Simulation summary

Co2 Cu1 In1 O4 [C2/m], -1% (001) biaxial strain | PET-OMat-S (machine-learned potential) | volume: 10.9 Å3/atom
Pb4 S1 Se1 Te2 [R3m], +1% (0001) biaxial strain | SevenNet-0 (machine-learned potential) | volume: 32.2 Å3/atom
Hf3 N8 Si3 [R3] | PET-OMat-S (machine-learned potential) | volume: 11.9 Å3/atom
Cs1 Ga7 [R$\bar{3}$m], -1% uniaxial strain parallel to [0001] | DFT-PBEsol | volume: 22.4 Å3/atom [measured: unstrained Cs1 Ga7 (R-3m): volume 22.97 Å³/atom (diffraction)]
orthorhombic perovskite BaTiO$_3$ | DFT (LDA) | volume: 12.4 Å3/atom [measured: volume 12.87 Å³/atom (diffraction)]
PbSnS2 [Pmm2] | DFT (LDA) | volume: 24.1 Å3/atom
Al1 Ga1 In1 Sb3 [Imm2], +1% (100) biaxial strain | PET-OMat-S (machine-learned potential) | volume: 32.6 Å3/atom
rock-salt YSb [Fm-3m] | DFT-r2SCAN | volume: 30.0 Å3/atom [measured: volume 29.28 Å³/atom (diffraction)]
hexagonal CsCdBr$_3$ | PBE+D3 | volume: 35.5 Å3/atom [measured: CsCdBr3 (P63mc): volume 34.87 Å³/atom (293 K, diffraction)]
Na1 O5 P1 V1 [C2/c], ferromagnetic order | DFT-r2SCAN | volume: 10.8 Å3/atom [measured: Na1 O5 P1 V1 (P21/c): volume 11.10 Å³/atom (293 K, diffraction)]
Pt1 Se1 Te1 [P3m1], pressurized to 2 GPa | r²SCAN+rVV10 | volume: 21.9 Å3/atom
α-BeCl2 [Ibam] | r²SCAN+D3(BJ) | volume: 21.9 Å3/atom [measured: volume 22.58 Å³/atom (diffraction)]
half-Heusler NbCoSb [F$\bar{4}$3m], +1.6% (001) biaxial strain | PET-OMAD-S (machine-learned potential) | volume: 17.5 Å3/atom
cubic BAs [F-43m] | r²SCAN+rVV10 | volume: 13.6 Å3/atom [measured: volume 13.63 Å³/atom (diffraction)]
CdCl2-type MnCl$_2$ | vdW-DF-C09 (remark: not the ground state) | volume: 21.6 Å3/atom
ordered Ga$_{0.5}$Al$_{0.5}$P [P3m1], -1.5% uniaxial strain parallel to [0001] | GFN1-xTB (tight binding) | volume: 21.7 Å3/atom
Br2 Nb1 Se2 [C2/m], +1.2% (001) biaxial strain | PBE+D3(BJ) | volume: 25.6 Å3/atom [measured: unstrained Br2 Nb1 Se2 (C2/m): volume 25.58 Å³/atom (293 K, diffraction)]
Mg1 Pb2 S2 Se1 [Immm] | PET-MAD-S 1.6 (machine-learned potential) | volume: 24.6 Å3/atom
NaCl-type LaTe, -1.5% (110) biaxial strain | PET-OMat-S (machine-learned potential) | volume: 33.6 Å3/atom [measured: unstrained LaTe (Fm-3m): volume 33.11 Å³/atom (diffraction)]
Ba2SrTi3O9 [Amm2], -0.75% uniaxial strain along [100] | DFT-r2SCAN | volume: 12.6 Å3/atom
Nb3 O8 V1 [P2/m] | DFT-PBE | volume: 11.6 Å3/atom
Co5 Ir5 Ru2 [P3m1], +1% (10$\bar{1}$0) biaxial strain | DFT-PBEsol | volume: 12.8 Å3/atom
As2 Cl2 Pt1 Zr1 [P2/m], pressurized to 6 GPa | r²SCAN+D3(BJ) | volume: 19.6 Å3/atom
O2 Sn1 [Fd$\bar{3}$m] | CHGNet 0.3.0+D3(BJ) (machine-learned potential) | volume: 29.5 Å3/atom [measured: O2 Sn1 (P42/mnm): volume 11.92 Å³/atom (diffraction)]
Al3 As1 Sb2 [P3m1], -3% (11$\bar{2}$0) biaxial strain | DFT-PBE | volume: 26.9 Å3/atom
InGaPAs [P3m1] | PET-OMat-S (machine-learned potential) | volume: 25.2 Å3/atom
Ca1 Co4 O8 [R$\bar{3}$m], -1% uniaxial strain parallel to [0001] | DFT-PBEsol | volume: 11.1 Å3/atom
Al3GaBi4 [P-43m] | DFT-PBE | volume: 33.6 Å3/atom
ordered Ge$_{0.5}$Si$_{0.5}$C [P$\bar{6}$m2], pressurized to 8 GPa | PBE+D2 | volume: 12.7 Å3/atom
Mg2 O3 Zn1 [P$\bar{3}$m1], +1.2% (0001) biaxial strain | PET-OMAD-S+D3(BJ) (machine-learned potential) | volume: 9.4 Å3/atom
TaMo [R-3m] | DFT-PBEsol | volume: 16.9 Å3/atom
Au2 Br3 Cl3 Cs2 [Fmm2], -1.2% (100) biaxial strain | DFT-PBE | volume: 34.6 Å3/atom